With r2SCANh, we obtain for Mg₄Ti₅SnO₁₆ (magnesium titanium tin oxide) (Cm) a mean atomic volume of 11 Å³/atom.
With r²SCAN, we obtain for Hf₂TaC₃ (hafnium tantalum carbide) (P3̄m1) a mean atomic volume of 12 Å³/atom.
Calculations on Cu₃NbTe₄ (copper niobium telluride) (I4̄2m) with HSE06 yield a calculated energy gap of 0.4 eV.
With r2SCAN+U with 4 eV on Mo, we obtain for β′-MoO₃ (face: (0 0 1), u: Mo 4) an overpotential for the oxygen evolution reaction (OER) of 1.33 V, a free energy change from *OH to *O of 2.23 eV and an OH* binding free energy ΔG_OH of 2.56 eV.
Calculations on the (120) facet of Mn₃Fe₁₃ intermetallic (Amm2) with r²SCAN yield a surface formation energy of 2.2 J/m2.
Calculations on BiTeSe₄ (P2/m) with r2SCAN+D3 yield a formation energy of -0.1 eV per atom.
Calculations on the (100) facet of MnNi₆Zn intermetallic (P4/mmm) with r²SCAN yield a surface formation energy of 2.2 J/m2.
With r2SCAN+rVV10, without spin-orbit coupling, averaged at 300 K, over all directions, we obtain for Sc₂Ti₂O₇ (scandium titanium oxide) (C2/m) an average hole effective mass of 1.82 m0.
Calculations on Si3B (I-42d) (no spin) with r²SCAN yield a density ρ of 2.46 g cm⁻³ and a DOS at the Fermi level of 0.442 per eV per atom.
Calculations on Ba₄CaCu₂O₆(CO₃) (Amm2) with r2SCAN+U+rVV10 yield a magnetization M of 0.0 μ_B/atom.
With r²SCAN, we obtain for monoclinic perovskite BiScO₃ a magnetization M of 0.0 μ_B/atom.
Calculations on pyroxene CaZnGe₂O₆ with r²SCAN yield a mean atomic volume of 12 Å³/atom. Measurements on it find a volume of 12.01 Å³/atom (298 K, diffraction).
With r²SCAN, we obtain for Na3YSi2O7 (P63) a density ρ of 3.08 g cm⁻³, an energy relative to competing phases of 12 meV/atom and a cohesive energy per atom of 5.71 eV per atom.
Calculations on Pd4Cu (I4/m) with r²SCAN yield a mean atomic volume of 14 Å³/atom.
Calculations on BaErCuS₃ (barium erbium copper sulfide) (Cmcm) with HSE06 (remark: without spin-orbit coupling) yield a hole Fermi surface complexity factor (HSE06) of 1.0, a HSE06 hole effective mass along the lightest direction of 0.51 m0, a HSE06 hole effective mass along the heaviest direction of 1.50 m0, a min[E_VB1(k) − E_VB2(k)] for the top two valence bands near the VBM (HSE06) of 0.06 eV, an assured N_v*K* for holes (HSE06) of 1.0 and an assured hole density-of-states effective mass (HSE06) of 0.87 m0.
With r²SCAN, we obtain for Y₂Sc₄O₉ (yttrium scandium oxide) (P3̄c1) a density ρ of 4.42 g cm⁻³, an energy relative to competing phases of 59 meV/atom and a cohesive energy per atom of 7.13 eV per atom.